rhombohedral BaLa2Fe (space group R-3m, no. 166) was studied in DFT-PBEsol, where its density of states within about 0.2 eV of the Fermi level equals 0.966 states/eV per atom, its mean Fermi velocity equals 2.496 10⁵ m/s, its shear modulus (Hill average) equals 8.12 GPa, its Young's modulus (Hill average) equals 21.51 GPa, its elastic constant C11 equals 38.73 GPa and its elastic constant C12 equals 11.10 GPa.

Within PET-OMAD-S (machine-learned potential), Nb8Au (space group I4/mmm) is found to have a lowest optical phonon at the zone centre (negative if imaginary) of 81.87 cm⁻¹.

Within BLYP, Fe3CoPtNi7 (space group Pmmm) (remark: doubtful: it includes the strain energy of another functional's geometry) is found to have a formation energy of -0.08 eV/atom.

Within DFT-PBEsol, thortveitite-type Sc2Ge2O7 (space group C2/m) (at 6 GPa) is found to have an onset of strong absorption (10 per μm) of 4.990 eV, a reflectance at 589 nm of 11.62 %, a refractive index at 589 nm of 2.034, an extinction coefficient at 589 nm of 0.000, a refractive index at 193 nm of 2.550 and an extinction coefficient at 193 nm of 1.023. In the lab, Sc2Ge2O7 (C2/m) at ambient pressure shows a refractive index of 1.847.

Within HSEsol, rhombohedral Bi2RuAlO6 (space group R-3, no. 148) (+1.5% (0001) biaxial strain) is found to have a calculated band gap of 0.00 eV.

tetragonal Ta8Pt (space group I4/mmm, no. 139) was studied in EAM (force field), where its shear modulus (Hill average) equals 63.59 GPa, its Young's modulus (Hill average) equals 171.7 GPa, its elastic constant C11 equals 249.4 GPa, its elastic constant C12 equals 163.2 GPa, its elastic constant C13 equals 161.1 GPa and its elastic constant C33 equals 249.0 GPa.

tetragonal HfAlN (space group P4/nmm, no. 129) was studied in r2SCAN+rVV10, where its density of states within about 0.2 eV of the Fermi level equals 0.287 states/eV per atom.

tetragonal LaY3Ag2 (space group P4/mmm, no. 123) ([110] axis strained uniaxially by +1.2%) was studied in DFT-HSE06, where its calculated band gap equals 0.00 eV.

tetragonal CaHgGe (space group P4/nmm, no. 129) was studied in DFT-r2SCAN, where its calculated band gap equals 0.00 eV.

Within DFT-r2SCAN, monoclinic Ag2InGa4 (space group C2/m, no. 12) is found to have a density of states within about 0.2 eV of the Fermi level of 0.307 states/eV per atom.

Within DFT-r2SCAN, trigonal SrNiSeO6 (space group P312, no. 149) is found to have a mean electron effective mass of 2.23 m_e.

monoclinic Li2SiSe3 (space group Cc, no. 9) was studied in PET-OMat-S+D3(BJ) (machine-learned potential), where its volume equals 21.9 Å³/atom.

monoclinic La2Si2O7 (space group C2/m, no. 12) was studied in DFT-PBEsol (remark: doubtful), where its hole mass (harmonic mean over directions) equals 1.267 m_e.

monoclinic ZrNbSn2Se8 (space group Pm, no. 6) was studied in r2SCAN+D3(BJ), where its density equals 5.668 g/cm³, its mean distance to the nearest neighbour equals 2.637 Å, its lattice constant a equals 6.719 Å, its lattice constant b equals 3.736 Å, its lattice constant c equals 12.29 Å and its β of the conventional cell equals 90.11 °.

Within DFT-PBEsol, RaAg2SiS4 (space group I222) (+3.6% shear strain between [010] and [001]) is found to have a hole mass (harmonic mean over directions) of 0.419 m_e, an energy relative to the unstrained cell of 1.136 meV/atom and a shear stress of 0.422 GPa.

cubic Cs3InBr6 (space group Fm-3m, no. 225) was studied in MACE-MPA-0+D3(BJ) (machine-learned potential), where its formation energy equals -1.69 eV/atom.

rhombohedral Ag3Au3Sn2 (space group R3m, no. 160) was studied in PET-MAD-S 1.6 (machine-learned potential), where its volume equals 19.4 Å³/atom.

Within HSEsol, MgZnS2 (space group Pm) is found to have a calculated band gap of 3.63 eV.

NiAs-type NbS was studied in PBEsol+DMFT, where its largest lasting moment of a d shell in the paramagnet equals 0.143 μB, its largest instantaneous moment of a d shell equals 1.694 μB and its mass enhancement of the quasiparticles equals 1.125.

rhombohedral CdZn4Te5 (space group R-3m, no. 166) was studied in DFT-r2SCAN (remark: doubtful), where its density of states within about 0.2 eV of the Fermi level equals 0.407 states/eV per atom.

orthorhombic SrSc2O4 (space group Ama2, no. 40) was studied in rigid-ion Morse (force field), where its volume equals 18.3 Å³/atom.

tetragonal CaSiN2 (space group P4/nmm, no. 129) was studied in DFT-PBEsol, where its volume equals 11.4 Å³/atom. When CaSiN2 (Pbca) is measured, the volume is 12.11 Å³/atom (150 K, diffraction).

TaNbW4Mo2 (space group P-4m2) was studied in DFT-r2SCAN, where its formation energy equals -0.10 eV/atom.

Within HLE17, tetragonal AgPt4Zn3 (space group I4/mmm, no. 139) is found to have a density of states within about 0.2 eV of the Fermi level of 0.242 states/eV per atom.

Within DFT-r2SCAN, monoclinic PdAuAg2Sn6 (space group P2, no. 3) ([100] axis strained uniaxially by +0.8%) is found to have a lattice constant a of 6.009 Å, a lattice constant b of 6.487 Å, a lattice constant c of 6.659 Å, a density of 8.706 g/cm³, a mean distance to the nearest neighbour of 2.775 Å and a shortest distance from Sn to its first shell of neighbours of 2.727 Å.

Within DFT-PBEsol, tetragonal NbVF6 (space group I4/mmm, no. 139) (under biaxial strain of +2% in the (110) plane, other dimensions fixed) is found to have a net magnetic moment of 0.00 μB/atom.

ZnO (space group Pm-3m) was studied in RPA@r2SCAN, where its formation energy equals -0.99 eV/atom. As measured, ZnO (hexagonal, P63mc) has a formation enthalpy of -350.5 kJ/mol (298 K).

Within DFT-r2SCAN, Cd6S5Se (space group C222) is found to have a formation energy of -0.81 eV/atom.

Within DFT-PBEsol, hexagonal MnRhP (space group P-62m, no. 189) is found to have a net magnetic moment of 1.02 μB/atom. As measured, it has a saturation moment per atom of 1 μB (4.2 K, magnetization).

Within DFT (LDA), rhombohedral GeBiTe3 (space group R-3, no. 148) (using the SiBiTe3 cell parameters) is found to have a calculated smallest direct gap of 0.394 eV.

Within DFT-r2SCAN, hexagonal ZrTiSi (space group P-62m, no. 189) is found to have a formation energy of -0.85 eV/atom.

monoclinic In3Ga4P6As (space group Cm, no. 8) was studied in LAK, where its mean electron effective mass equals 0.13 m_e.